First-principles data

compound & symmetry & case & functional & remark & result & measured \\
\hline
Pb2SeS & R-3m & neutral Pb vacancy & r2SCAN+rVV10 & - & vacancy-induced change in total magnetic moment 0.00 μB & - \\
CdBeO2 & I-42d & - & the Wannier-Mott model (on r2SCAN's masses and permittivity) & by the Wannier-Mott model & calculated Eb of the optical-gap exciton 0.18 eV & - \\
Ag2MgGeS4 & I-4 & neutral S vacancy & r²SCAN & - & vacancy-induced change in total magnetic moment 0.00 μB & - \\
NaBa16Ag7Sc8O32 & I4/mmm & - & HSE & - & calculated Eg^SOC 3.07 eV & - \\
(101)-oriented Rb2Se2S surface & Cmc2_1 & - & r2SCAN+rVV10 & - & E_surf 0.31 J m⁻² & - \\
Ga2V3O8 & C2/c & - & r2SCAN+U & - & calculated band gap 0.48 eV & - \\
cubic perovskite strontium chromite & Pm-3m & - & r²SCAN & - & net magnetization 0.00 μB/atom & - \\
Ag4CdGe2S7 & Cc & - & HSE & - & volume per atom 23.0 Å^3/atom & volume 22.37 Å³/atom (diffraction) \\
(010)-oriented Sr7MgTa16O48 surface & Cm & - & r²SCAN & - & E_surf 1.32 J m⁻² & - \\
Zr3WN6 & Ia-3 & - & r2SCAN+rVV10 & - & volume per atom 12.4 Å^3/atom & - \\
lead aluminate & Ama2 & - & HSE & - & ΔHf -2.56 eV atom⁻¹ & - \\
(001)-oriented Al2GeS surface & I-42d & - & r2SCAN+rVV10 & - & E_surf 1.10 J m⁻² & - \\
Zn4Si2O7(OH)2·H2O & Imm2 & - & r2SCAN+rVV10 & - & ΔHf -1.90 eV atom⁻¹ & formation enthalpy -2.003 eV/atom (298.15 K, melt solution calorimetry) \\
Fe3Co4Al & Im-3m & - & r²SCAN & - & ΔHf -0.30 eV atom⁻¹ & - \\
(0001)-oriented Zr2InN MAX phase surface & - & - & RPBE & on the Zr side of (0001), next to Zr & DFT-RPBE N2 dissociation barrier relative to the adsorbed molecule 0.68 eV; DFT-RPBE energy of side-by-side N2 dissociation products -4.64 eV & - \\
ScRh4In3 & Im-3m & - & r²SCAN & - & modulus of elasticity in shear 39 GPa; Young modulus 110 GPa & - \\